DFT results

Within r2SCAN+D3(BJ), cubic K2AuAsCl6 (Fm-3m, cubic) (remark: doubtful: so small a gap may close between the k-points) is found to have a theoretical band gap of 0.1 eV.
Within r2SCAN+rVV10, orthorhombic NiPdGe2 (Pmn21, orthorhombic) (-3% (001) biaxial strain) is found to have a theoretical band gap of 0.0 eV.
trigonal PbCdS2 (P3m1, trigonal) (pressure: 3 GPa) was studied in PBE0, where its theoretical band gap equals 2.3 eV.
GeSb2S2Te2 (Cm) (at 1 GPa) was studied in HSE06 hybrid DFT (remark: doubtful: the gap is so narrow that the bands may be crossed or inverted), where its theoretical band gap equals 0.1 eV.
orthorhombic YSc2InN4 (Pmm2, orthorhombic) (under biaxial strain of +2% in the (001) plane, other dimensions fixed) was studied in HSE06 hybrid DFT, where its theoretical band gap equals 1.8 eV.
Within DFT (PBEsol), B2 ruthenium aluminide (pressure: 6 GPa) is found to have a theoretical band gap of 0.0 eV. Experiment gives RuAl (Pm-3m) at ambient pressure a band gap of 0 eV (metallic, no gap).
monoclinic SeS (selenium monosulfide) (C2, monoclinic) (100% unlike-species pairs, C2 ordering) was studied in PBE0, where its theoretical band gap equals 2.5 eV.
Within HSE06 hybrid DFT, hexagonal NaF (sodium fluoride) (P63/mmc, hexagonal) is found to have a theoretical band gap of 7.9 eV. Experimentally, NaF (Fm-3m) has a band gap of 11.5 eV (approximate).
Within HSE06 hybrid DFT, monoclinic CuGaW2O8 (P2, monoclinic) is found to have a theoretical band gap of 1.4 eV.
Within HSE06 hybrid DFT, rhombohedral BiSbSeTe2 (R3m, rhombohedral) (-0.75% (0001) biaxial strain) is found to have a theoretical band gap of 0.3 eV.
AgNiO2 (P-4m2) was studied in DFT (PBEsol), where its theoretical band gap equals 0.0 eV.
Within PBE+D3(BJ), orthorhombic ZrGeTe4 (Cmc21, orthorhombic) (+0.75% shear deformation between [100] and [001]) (remark: doubtful: the gap is so narrow that the bands may be crossed or inverted) is found to have a theoretical band gap of 0.1 eV. As measured, unstrained ZrGeTe4 (Cmc21) has a band gap of 0.5 eV (photoresponse onset).
Li2InSb (P4/mmm) was studied in SCAN, where its theoretical band gap equals 0.0 eV.
monoclinic Ge5Si11 (Pm, monoclinic) (-0.5% (001) biaxial strain) was studied in GLLB-SC, where its theoretical band gap equals 0.8 eV.
Within HSEsol, tetragonal CaAl2HfO6 (P4/mmm, tetragonal) is found to have a theoretical band gap of 3.6 eV.
Within HSE06@PBE, tetragonal RbCa2Nb3O10 (rubidium calcium niobate) (P4/mmm, tetragonal) is found to have a theoretical band gap of 3.5 eV.